Computed values

When W0.5Mo0.5Se2 (monolayer, P63/mmc) is measured, the optical gap is 1.65 eV (monolayer, 12 K, photoluminescence). When W0.5Mo0.5Se2 (alloy, P63/mmc) is measured, the smallest direct gap is 1.6 eV (80 K, reflectance). HSE06+D3 gives ordered W0.5Mo0.5Se2 in P-6m2 a computed direct gap Eg^dir of 1.85 eV, a computed Eg (with SOC) of 1.20 eV, a theoretical density of 8.60 g/cm^3 and an energy above the convex hull of competing phases of 16 meV per atom.